Simulation summary

hexagonal AgAl₃ in #187 was studied in PET-OMAD-S (machine-learned potential), where its volume equals 16.2 Å³/atom. tetragonal Ga₂AlAs₃ in #119 was studied in DFT-PBEsol, where its lowest optical phonon at the zone centre (negative if imaginary) equals 71.77 cm⁻¹, its mean lattice thermal conductivity at 300 K equals 30.31 W/(m K) and its lattice thermal conductivity across the c axis at 300 K equals 33.43 W/(m K). Within PET-OMAD-S (machine-learned potential), Ta2TiB6 in R-3m is found to have a bulk modulus of 252 GPa. Within DFT-PBEsol, Al3P2N in P3m1 is found to have an elastic constant C44 of 41.88 GPa, a Poisson's ratio (Hill average) of 0.298, a Vickers hardness (empirical estimate) of 7.227 GPa, a longitudinal speed of sound in a polycrystal of 8.027 km/s, a transverse speed of sound in a polycrystal of 4.308 km/s and an elastic Debye temperature of 558.8 K. When InTaO4 (P2/c) is measured, the bulk modulus is 179 GPa (wolframite). wolframite InTaO4 in P2/c was studied in PET-OMAD-S (machine-learned potential), where its bulk modulus equals 175 GPa. In the lab, CaO (Fm-3m) shows a volume of 13.92 Å³/atom (298 K, diffraction). rocksalt calcium oxide in #225 was studied in PET-MAD-S 1.6+D3(BJ) (machine-learned potential), where its volume equals 13.6 Å³/atom. tetragonal Nb₂Zr₂CN in #99 was studied in RPBE, where its calculated band gap equals 0.00 eV. cubic boron nitride (BN) in #216 (+2.4% axial strain along [110] at fixed cross-section) was studied in WC, where its hole mass (harmonic mean over directions) equals 0.578 m_e. Within RPBE, B2AsSb in R3m (-0.75% uniaxial strain along [0001]) is found to have an electron effective mass of 0.31 m_e. Within DFT-PBEsol, GaAl3As4 in P-43m is found to have a formation energy of -0.40 eV/atom. As measured, Nb3Os (Pm-3n) has a band gap of 0 eV (A15, a metal, no gap). A15 Nb₃Os was studied in DFT-PBE, where its calculated band gap equals 0.00 eV. Measurements on Rb2SnCl6 (Fm-3m) find a = 10.096 Å (K2PtCl6 type). vacancy-ordered double perovskite rubidium hexachlorostannate was studied in DFT-r2SCAN, where its lattice constant a equals 10.16 Å, its density equals 3.185 g/cm³, its mean distance to the nearest neighbour equals 2.702 Å, its shortest distance from Rb to its first shell of neighbours equals 3.592 Å and its longest distance from Rb to its first shell of neighbours equals 3.592 Å.